Compound & Symmetry & System & Theory & Remark & Magnetic moment [μB/atom] & experimental value \\
\hline
MgTi₂Au₃ & P4/mmm & - & r²SCAN+rVV10 & doubtful & 0.36 & - \\
VCrSe₄ & P2/m & - & rVV10 & doubtful: two programs disagree under rVV10 & 0.27 & - \\
θ-MnN & I4/mmm & +3% uniaxial strain along [110], other dimensions held & DFT-PBEsol & - & 0.00 & - \\
ScSbNi₂O₆ & R3 & -1.5% biaxial strain in the (11-20) plane, other dimensions held & EV93 & not the ground state & 0.40 & - \\
MnFe2In3 & Cmmm & - & DFT-PBEsol & - & 0.00 & - \\
Heusler Co₂FeSi & - & -3.6% uniaxial strain along [001], other dimensions held & DFT (LDA) & - & 1.13 & unstrained Co2FeSi (Fm-3m): saturation moment per atom = 1.45 μB (polycrystal, 4.2 K, SQUID magnetometry) \\
Li₂TiCrS₄ & P2/m & - & DFT-r2SCAN & - & 0.50 & - \\
PdCo₈ & I4/mmm & +2% biaxial strain in the (001) plane & r²SCAN+rVV10 & - & 1.70 & - \\
1T-manganese diselenide & - & - & BEEF-vdW & doubtful: it relaxed to a cell whose proportions differ from the given one's by over 8% & 0.98 & MnSe2 (P-3m1): saturation moment per atom = 1.3 μB (monolayer, film, approximate, MBE-grown on GaSe-seeded GaAs) \\
MnZn3Te4 & P-42m & +1.6% biaxial strain in the (110) plane, other dimensions held & vdW-DF2 & - & 0.00 & - \\
MoFe2ScN & P4/mmm & - & DFT-HSE06 & - & 0.00 & - \\
Mn2GeSe4 & Cmmm & - & HISS & not the ground state & 0.00 & - \\
MnHfO₃ & R-3 & on the lattice of MnPtO3 & SCAN & - & 0.00 & - \\
CoCu₂ & P-62m & on the lattice of CoAl2 & r²SCAN+rVV10 & - & 0.66 & - \\
L12 FePt3 & Pm-3m & -1.5% uniaxial strain along [110] & AM05 & not the ground state & 1.07 & unstrained FePt3 (disordered fcc, Fm-3m): saturation moment per atom = 1 μB (disordered by cold working, low temperature) \\
Fe₂RuGa₃ & P4/mmm & - & DFT-HSE06 & doubtful: it relaxed to a cell whose proportions differ from the given one's by over 8% & 0.96 & - \\